Compound & Space group & System & Theory & Remark & Result & experiment \\
\hline
tetragonal Mo$_{8}$Ru(110) surface & I4/mmm, tetragonal & film 6.6 angstroms in thickness & r²SCAN+SOC & - & theoretical band gap 0.00 eV & - \\
trigonal Cd$_{2}$HgSSe$_{2}$ & P3m1, trigonal & - & DFT-HSE06 & - & E$_{form}$ -0.61 eV per atom & - \\
tetragonal NaBeP(101) surface & P4/nmm, tetragonal & film 13.0 angstroms in thickness & sX-LDA & - & E$_{vac}$ − E$_{CBM}$ 3.89 eV & - \\
tetragonal Hf$_{2}$NbCN$_{2}$(100) surface & I4mm, tetragonal & film 9.5 angstroms in thickness & r²SCAN+SOC & doubtful: it includes the strain energy of another functional's geometry & E$_{surf}$ 3.01 J/m^2 & - \\
antiperovskite Rb3AuO & Pm-3m & Cl substituting for O, 1 in 7 & SevenNet-0 (machine-learned potential) & - & substitutional energy -1.15 eV & - \\
tetragonal Mg$_{3}$HfAu$_{4}$ & P4/mmm, tetragonal & Li incorporated on the Mg sublattice (Li$_{Mg}$) (site 1 of 2), substituted fraction x = 1/12 & DFT-r2SCAN & - & lattice constant a 3.231 Å; lattice constant c 13.66 Å; average distance from the dopant site to its 8 nearest neighbors 2.760 Å; per-atom volume change ΔV/V$_{0}$ -0.866 % & - \\
tetragonal TiV$_{3}$Ru$_{8}$Ni$_{4}$ & I4/mmm, tetragonal & - & DFT-HSE06 & - & atomic volume 12.5 Å³/atom & - \\
orthorhombic HfTaW$_{2}$Si$_{2}$ & Fmm2, orthorhombic & neutral Hf monovacancy (V$_{Hf}$), 36-site supercell & DFT-PBEsol & - & density of states within about 0.4 eV of the Fermi energy 0.660 states/eV per atom & - \\
tetragonal AuCu & I4$_{1}$/amd, tetragonal & - & DFT-r2SCAN & - & E$_{form}$ -0.04 eV per atom & AuCu (P4/mmm): formation enthalpy = -18 kJ/mol (320 K) \\
rhombohedral LiZrCuAu$_{3}$ & R3m, rhombohedral & - & DFT-r2SCAN & - & atomic volume 17.4 Å³/atom & - \\
monoclinic ordered Hf$_{1.5}$Zr$_{0.5}$TaWSi$_{2}$ & Pm, monoclinic & - & BLYP & doubtful: it includes the strain energy of another functional's geometry & E$_{form}$ -0.52 eV per atom & - \\
triclinic ordered Sr$_{1.5}$Ca$_{7.5}$BiTe$_{8}$ & P1, triclinic & widely separated impurity pair & PET-OMat-S (machine-learned potential) & - & defect–defect interaction energy (negative if attractive) 0.448 eV & - \\